When As₂PTlZn₃ (space group P6̄m2) is calculated with PET-OMAD-S (machine-learned potential), the average volume per atom is 21.1 Å³/atom.
We ran DFT-PBEsol on LuGa2AlO6 (space group R3) and found that its average volume per atom is 10.3 Å³/atom.
When HfNi₂O₆Ti (space group R3) (-0.8% biaxial strain in the (0001) plane) is calculated with DFT-PBEsol, the average volume per atom is 10.3 Å³/atom.
In experiments on FeH2O5S (C2/c), the volume is 10.10 Å³/atom (113 K, diffraction). We ran DFT-PBEsol on kieserite-type FeH₂O₅S (remark: not the ground state) and found that its average volume per atom is 10.1 Å³/atom.
When ordered Mg₀.₂Hg₀.₈Se (space group I4̄m2) is calculated with DFT-PBE, the average volume per atom is 30.3 Å³/atom.
We ran Stillinger-Weber (force field) on ordered Cd₀.₈Hg₀.₂Te (space group R3m) and found that its average volume per atom is 33.9 Å³/atom.
When InNi2 (P63/mmc) is measured, the volume is 12.97 Å³/atom (diffraction). We ran DFT-PBE on hexagonal InNi₂ and found that its average volume per atom is 14.2 Å³/atom.
We ran RPBE on zincblende magnesium selenide (space group F4̄3m) and found that its average volume per atom is 28.2 Å³/atom.
We ran DFT-PBE on Ge₆Mo₂Nb (space group C222) and found that its average volume per atom is 15.7 Å³/atom.
We ran DFT-PBEsol on ordered Ta₀.₅Nb₀.₅C (space group P6̄m2) and found that its average volume per atom is 12.9 Å³/atom.
We ran DFT-PBE on In₂O₆SnZn (space group P6̄m2) and found that its average volume per atom is 13.2 Å³/atom.
When Fe₂MnNi₅Pd₄ (space group Pmm2) is calculated with DFT-PBEsol, the average volume per atom is 12.3 Å³/atom.
We ran MACE-MPA-0 (machine-learned potential) on AsGeNb₂ (space group P6₃/mmc) (remark: doubtful: it relaxed to a cell whose proportions differ from the given one's by over 8%) and found that its average volume per atom is 18.0 Å³/atom.
When InGaAsSb (space group Pmm2) (-1.2% uniaxial strain along [100]) is calculated with DFT-PBE, the average volume per atom is 29.6 Å³/atom.
We ran DFT-PBE on HfN₄Sn₂ (space group Pm) and found that its average volume per atom is 16.7 Å³/atom.
We ran DFT-PBEsol on CdPbSSe (space group Pmm2) and found that its average volume per atom is 25.3 Å³/atom.
In experiments on In (I4/mmm), the volume is 26.02 Å³/atom (diffraction). When In (indium) (space group I4/mmm) is calculated with PET-OMat-S (machine-learned potential), the average volume per atom is 27.5 Å³/atom.
When CuZr (space group Cm) (+0.8% uniaxial strain along [100]) is calculated with DFT-PBEsol, the average volume per atom is 16.9 Å³/atom.
When Al4P3As (space group Amm2) is calculated with PET-OMAD-S (machine-learned potential), the average volume per atom is 21.0 Å³/atom.
We ran PET-MAD-S 1.6 (machine-learned potential) on Zn10SSe8Te (space group Cm) (-2% biaxial strain in the (001) plane) and found that its average volume per atom is 22.3 Å³/atom.
When Ag2CoAl (space group P3m1) (at 2.5 GPa) is calculated with DFT-PBEsol, the average volume per atom is 14.3 Å³/atom.
When Si₅Sn (space group P3m1) is calculated with DFT (LDA), the average volume per atom is 21.5 Å³/atom.
We ran DFT-PBE on C₅MoTi₄ (space group R3̄m) (+1% uniaxial strain along [0001]) and found that its average volume per atom is 10.3 Å³/atom.
When C₂NbSiTi₂ (space group P6̄m2) is calculated with DFT-r2SCAN, the average volume per atom is 12.3 Å³/atom.